BaLu2Te4 (Pnma): calculated and measured properties

Volume. Experiment gives 33.78 Å³/atom (293 K, diffraction). Calculations give 33.39 Å³/atom with HSEsol, 33.9 Å³/atom with r2SCAN+rVV10, 32.97 Å³/atom with PBEsol and 34.55 Å³/atom with r2SCAN.